Simulation summary

NaRuWO6 (P2_1, No. 4) was studied in r2SCAN+U, where its volume equals 11.8 Å³/atom.

Within r2SCAN+rVV10, Na2(NH3)H2 (Cm, No. 8) is found to have a volume of 11.8 Å³/atom.

Within r2SCAN, KFeCr2O8 (C2/m, No. 12) is found to have a volume of 15.1 Å³/atom.

Within r2SCAN, FeW4N6 (P-3m1, No. 164) is found to have a volume of 10.5 Å³/atom.

Within r2SCAN, RhPtB (Fdd2) is found to have a volume of 12.2 Å³/atom.

Within r2SCAN+rVV10, K2PdClF3 (Amm2) is found to have a volume of 19.0 Å³/atom.

Within r2SCAN+rVV10, WO2Cl2 (Cc) is found to have a volume of 20.6 Å³/atom.

Within r2SCAN, Li3Ru6Zn2P6 (I4/mmm, No. 139) is found to have a volume of 14.7 Å³/atom.

Within r2SCAN, BaMn3O4 (Fm-3m, No. 225) is found to have a volume of 13.5 Å³/atom.

BiAl2AsO6 (R3) was studied in r2SCAN+rVV10, where its volume equals 13.0 Å³/atom.

indium nitride (InN) (P6_3/mmc, No. 194) was studied in r2SCAN, where its volume equals 13.0 Å³/atom. Experimentally, InN (P63mc) has a volume of 15.39 Å³/atom (diffraction).

bismuth trifluoride (BiF3) (Cmcm, No. 63) was studied in r2SCAN, where its volume equals 13.8 Å³/atom. Experimentally, BiF3 (Fm-3m) has a volume of 12.09 Å³/atom (295 K, diffraction).

Within HSEsol, CsAuI3 (C2/m, No. 12) is found to have a volume of 42.8 Å³/atom. Experimentally, CsAuI3 (I4/mmm) has a volume of 41.49 Å³/atom (297 K, diffraction).

Within r2SCAN+U, NiV2F12 (R-3, No. 148) is found to have a volume of 12.5 Å³/atom.

NaInI4 (F222) was studied in PBE, where its volume equals 94.2 Å³/atom. Experiment gives NaInI4 (P21/c) a volume of 42.34 Å³/atom (diffraction).

Ag4SnTeSe2 (R-3m) was studied in r2SCAN+rVV10, where its volume equals 23.7 Å³/atom.

Within PBE, KAlSe2 (I4/mcm, No. 140) is found to have a volume of 27.2 Å³/atom.

Within r2SCAN+U+rVV10, Cs3Fe2Cl9 (P-3m1, No. 164) is found to have a volume of 27.5 Å³/atom. Experiment gives Cs3Fe2Cl9 (P63/mmc) a volume of 28.79 Å³/atom (diffraction).

Within r2SCAN, HgRu2O6 (P-31m, No. 162) is found to have a volume of 12.4 Å³/atom.

Within r2SCAN, Pd2Ga (P6/mmm, No. 191) is found to have a volume of 15.3 Å³/atom. Experiment gives Pd2Ga (Pnma) a volume of 14.43 Å³/atom (295 K, diffraction).

Al5C3N (R-3m, No. 166) (spin-unpolarized) was studied in r2SCAN, where its volume equals 11.3 Å³/atom. When Al5C3N (P63mc) is measured, the volume is 11.22 Å³/atom (diffraction).

Within r2SCAN, Cs3AgSe (Pnma) is found to have a volume of 57.0 Å³/atom.

vanadium monoxide (VO) (Pmmn, No. 59) was studied in r2SCAN+U+rVV10, where its volume equals 9.9 Å³/atom. In experiments on VO (Fm-3m), the volume is 8.74 Å³/atom (diffraction).

MnHAsO4 (P2_1/m, No. 11) was studied in r2SCAN+U, where its volume equals 9.2 Å³/atom.

Ce2Ni2Al (P4/mbm, No. 127) was studied in r2SCAN, where its volume equals 19.1 Å³/atom.

RbAcS2 (P6_3/mmc, No. 194) was studied in HSE06, where its volume equals 33.0 Å³/atom.

Within r2SCAN, KCd4Bi3 (R-3m, No. 166) (spin-unpolarized) is found to have a volume of 33.1 Å³/atom.

Within r2SCAN, Mn5F12 (C2/m, No. 12) is found to have a volume of 13.1 Å³/atom.

Within r2SCAN, NaIn3Se4 (I422, No. 97) is found to have a volume of 27.0 Å³/atom.

Nb2CS2 (P6_3/mmc, No. 194) was studied in PBE, where its volume equals 18.4 Å³/atom. In experiments on Nb2CS2 (P-3m1), the volume is 15.82 Å³/atom (diffraction).

RbBeP (Cmcm) was studied in r2SCAN+rVV10, where its volume equals 28.1 Å³/atom.

Tl2CuAuTe2 (Pmn21) was studied in r2SCAN+rVV10, where its volume equals 26.0 Å³/atom.